DFT results

Compound	Space group	System	experimental value	Functional	Remark	Result
vacancy-ordered double perovskite cesium hexabromoplatinate(IV)	-	start: r²SCAN	optical gap = 1.88 eV (powder)	G₀W₀@r²SCAN	-	G0W0-corrected r2SCAN minimum direct band gap 3.57 eV; ΔE_g (direct minus fundamental, G0W0 from r²SCAN) 0.04 eV
Na3FeF5	C2/c	-	-	r²SCAN+U	the magnetic order is undecided	highest magnetic moment on any atom 3.43 Bohr magnetons; μ_0M_s 0.43 T; E(lowest non-FM order) − E(FM) 0.0 meV per magnetic atom
Ni6MnO7	C2/m	-	-	r²SCAN+U	-	highest magnetic moment on any atom 4.18 Bohr magnetons; μ_0M_s 0.00 T; E(lowest non-FM order) − E(FM) -102 meV per magnetic atom
RbCuMoS4	I-4	-	-	r2SCAN meta-GGA	-	incompressibility 19 GPa
Ba2ZrTiO6	P4/mmm	-	-	r²SCANh	-	calculated minimum direct band gap 3.23 eV; mass per unit volume 6.16 g cm⁻³
LiYTiO4	Pbcm	-	-	HSE06 hybrid DFT	-	calculated bandgap energy 4.00 eV
B4O5S	C2	-	-	DFT (PBE)	-	cell volume per atom 26.7 A^3/atom
Li2PdF4	P21/c	-	-	r2SCAN meta-GGA	-	cell volume per atom 12.3 A^3/atom
Tm3NiGe4	P-62c	-	-	DFT (PBE)	-	mass per unit volume 8.77 g cm⁻³; energy relative to competing phases 64 meV per atom; electronic DOS g(E_F) 0.43 per eV per atom
BaCoTeO6	C2/c	-	-	r²SCAN+U	-	magnetization M 0.00 Bohr magnetons per atom
Ba2Ca5LaRu	Cmcm	-	-	r2SCAN meta-GGA	-	cell volume per atom 42.4 A^3/atom
Ac2CoNpO6	P21/c	-	-	r2SCAN meta-GGA	-	heat of formation -3.08 eV atom⁻¹